How well do first-principles methods describe C5H6O6U (P21/c)?

Volume: calculated: r2SCAN+rVV10 10.44 Å³/atom | measured: 11.03 Å³/atom (298 K, diffraction)